Formula & Symmetry & Case & Functional & Remark & Result & observed \\
\hline
B$_{4}$N$_{3}$P & R$\bar{3}$m & - & PET-MAD-S 1.6+D3(BJ) (machine-learned potential) & - & second-order elastic constant C$_{11}$ 441.6 GPa; second-order elastic constant C$_{12}$ 48.59 GPa; second-order elastic constant C$_{13}$ 7.41 GPa; second-order elastic constant C$_{33}$ 15.88 GPa; second-order elastic constant C$_{44}$ 0.04 GPa & - \\
AlTaO4 & Cmmm & Si substituting for Al, 1 in 4 & DFT-PBE & doubtful: it includes the strain energy of another functional's geometry & substitution energy 2.0 eV & - \\
InGaSeTe & R3m & atomically thin sheet, 2 layers thick & DFT-HSE06 & - & computed minimum vertical band gap 0.931 eV & - \\
ordered In0.5Ga0.5AlO3 & R3 & neutral missing aluminum atom (site 1 of 2), 40-atom supercell & DFT (LDA) & - & computed largest gap near E$_{F}$ 2.549 eV; computed energy gap between occupied and unoccupied states 0.047 eV & - \\
ordered Hf$_{0.75}$Zr$_{0.25}$O$_{2}$ & I$\bar{4}$2m & - & DFT-r2SCAN & - & unit-cell parameter a 5.051 angstrom; lattice constant c 10.38 angstrom & - \\
HfTiSi2 & P21/m & (010) surface, 3.7 Å film & DFT-PBE & - & electron work function 4.2 eV & - \\
w-BN & P63mc & Si substituting for N, under -0.75% of biaxial strain in the (0001) plane, 1 in 18 & SCAN & doubtful: it includes the strain energy of another functional's geometry & substitution energy 12.5 eV & - \\
C & R$\bar{3}$m & atomically thin sheet, 4 layers thick & DFT (LDA) & - & electron work function 4.7 eV & C (P63/mmc): work function 4.8 eV (film, 7 layers, Kelvin probe force microscopy in ultra-high vacuum) \\
Sb4Se3Te3 & P-1 & - & DFT-PBEsol & - & unit-cell parameter a 4.147 angstrom; b 7.187 angstrom; lattice constant c 9.960 angstrom & - \\
Si$_{5}$C & P$\bar{6}$m2 & V$_\text{C}^{0}$ defect, Si-rich case, periodic cell with 36 atoms & DFT-r2SCAN & - & formation enthalpy 1.5 eV & - \\
Ga5AlN4As2 & P3m1 & Se substituting for N (site 2 of 4), 1 in 12 & DFT-r2SCAN & - & computed energy gap between occupied and unoccupied states 0.000 eV & - \\
SnSi$_{5}$C$_{6}$ & P3m1 & V$_\text{Si}^{0}$ defect (site 3 of 5), 48 atoms per supercell & DFT-PBEsol & - & total spin magnetic moment of the cell 0.085 Bohr magnetons; largest atomic spin magnetic moment 0.083 Bohr magnetons & - \\